Simulation summary

* NiPdGe2 (P2_1/m), +1.5% biaxial strain in the (010) plane: PBE calculated Eg 0.00 eV
* Au2Mn (I4/mmm), at 10 GPa: PBEsol calculated Eg 0.00 eV
* Y2CuO4 (I4/mmm), at 4 GPa: PBEsol calculated Eg 0.00 eV
* Sc2SnTe4, two-dimensional (2D) nanosheet: LDA calculated Eg 0.58 eV
* wurtzite BeO (P63mc), +3% uniaxial strain along [11-20], other dimensions held: GW (G0W0@PBE) calculated Eg 9.97 eV [experiment: unstrained BeO (P63mc): band gap 10.6 eV]
* ordered Cd0.4Zn0.6S (R3m): WC calculated Eg 1.52 eV
* ordered W0.5Mo0.5S2 (P-6m2), +2% uniaxial strain along [11-20]: PBE0 calculated Eg 2.01 eV [experiment: unstrained W0.5Mo0.5S2 (alloy, P63/mmc): band gap 1.4 eV (photoluminescence at ambient conditions)]
* gallium arsenide (GaAs), -1.5% biaxial strain in the (001) plane: HSE06 calculated Eg 1.12 eV [experiment: unstrained GaAs (cubic, F-43m): band gap 1.4 eV (298 K)]